Computed values

TiNbZn2 [P4/mmm], +2% uniaxial strain along [100] by rev-vdW-DF2 → density of states within about 0.2 eV of the Fermi energy 0.702 states/eV per atom, mean Fermi speed 3.742 10⁵ m/s, strain-induced change in total energy 2.482 meV atom⁻¹, uniaxial tensile stress (negative in compression) 2.419 GPa
rhombohedral LaPdCuZn [R3m, no. 160], -2.4% biaxial strain in the (11-20) plane by r²SCAN → lowest zone-center optical phonon frequency (negative if imaginary) 81.13 1/cm
Ni2AuIn [P4/mmm] by PET-OMat-S (machine-learned potential) → bulk modulus B_0 143 GPa
ScMnCuPt [F-43m] by r²SCAN → heat of formation -0.64 eV atom⁻¹
cubic perovskite BaSiO3 [Pm-3m] by SCAN → average electron effective mass 0.25 m0
PtAu2In [P4/mmm] by LDA → cell volume per atom 16.8 Å^3/atom
rhombohedral Ag2In [R3m, no. 160] by BEEF-vdW → density of states within about 0.2 eV of the Fermi energy 0.349 states/eV per atom, intraband plasma frequency ω_p (isotropic average) 8.072 eV, in-plane Drude plasma frequency 8.080 eV, intraband plasma frequency ω_p (E ∥ c) 8.058 eV, orientationally averaged ρλ figure of merit 9.783 10⁻¹⁶ Ω m², in-plane ρλ product 9.529 10⁻¹⁶ Ω m²
tetragonal LaAg2Al2 [I4/mmm, no. 139], +0.75% biaxial strain in the (110) plane by PET-MAD-S 1.6 (machine-learned potential) (remark: doubtful: it relaxed to a cell whose proportions differ from the given one's by over 8%) → strain-induced change in total energy 0.712 meV atom⁻¹, average in-plane stress (tensile positive) 0.768 GPa
hexagonal TeAsBr [P6_3mc, no. 186] by HSE06+D3 → calculated energy gap 1.54 eV
tetragonal Ti2ReB2 [P4/mbm, no. 127] by rev-vdW-DF2 → cell volume per atom 11.1 Å^3/atom; vs measured: volume 11.09 Å³/atom (diffraction)
tetragonal HfCo2Cu [P4/mmm, no. 123], on the lattice of HfRh2Cu by GGA-PBEsol (remark: without LO-TO splitting) → highest phonon wavenumber at q = 0 (without LO–TO splitting) 203 1/cm
La3Al [Pm-3m] by PET-OMAD-S (machine-learned potential) → cell volume per atom 29.2 Å^3/atom
Mg5S3Te2 [I-4m2] by MVS → average electron effective mass 0.36 m0
cubic CaAg2Sn [Fm-3m, no. 225] by r²SCAN → D_calc 7.236 g/cm³, average nearest-neighbor distance 3.033 Å, cell parameter a 7.005 Å, average distance from the Ag site to its 10 nearest neighbors 3.127 Å
rhombohedral Pb5ZnS3Se3 [R3, no. 146] by GGA-PBEsol → average electron effective mass 0.50 m0
orthorhombic ordered Cd0.2Zn0.8S0.8Se0.2 [Imm2, no. 44] by optPBE-vdW → hole effective mass (harmonic mean over directions) 0.357 m0